* monoclinic HfO2 (space group No. 14): DFT-PBEsol atomic volume 11.3 Å^3/atom [experimental value: volume = 11.53 Å³/atom (diffraction)]
* β-Li2TiO3 (space group No. 15), biaxially strained by -1% in the (100) plane: PET-MAD-S 1.6 (machine-learned potential) atomic volume 8.7 Å^3/atom [experimental value: unstrained Li2TiO3 (C2/c): volume = 8.86 Å³/atom (diffraction)]
* Chevrel-phase LiMo6Se8 (space group R-3): GFN1-xTB (tight binding) atomic volume 20.6 Å^3/atom
* GeSnSSe (space group No. 160): DFT-PBE atomic volume 24.5 Å^3/atom
* TlI (space group No. 63): DFT-r2SCAN atomic volume 40.2 Å^3/atom [experimental value: volume = 38.86 Å³/atom (diffraction)]
* Ti4Pt3RuSi8 (space group No. 6): DFT-r2SCAN atomic volume 15.5 Å^3/atom
* CaF2 (space group P42/mnm), +3.6% biaxial strain in the (001) plane: PW91 atomic volume 16.9 Å^3/atom [experimental value: unstrained CaF2 (Fm-3m): volume = 13.59 Å³/atom (diffraction)]
* HfTa2C3 (space group No. 139), uniaxial [100] strain of -0.8%: DFT-PBEsol atomic volume 11.3 Å^3/atom
* K5AgS3 (space group P-62m), +1.5% biaxial strain in the (0001) plane: DFT (LDA) atomic volume 30.5 Å^3/atom
* ordered CdSe0.5Te0.5 (space group No. 46): DFT-PBEsol atomic volume 31.2 Å^3/atom
* Li2TaNbO6 (space group No. 146), biaxially strained by +0.75% in the (0001) plane: DFT-PBE atomic volume 11.6 Å^3/atom
* MoGeC2 (space group No. 156): PET-MAD-S 1.6 (machine-learned potential) atomic volume 12.4 Å^3/atom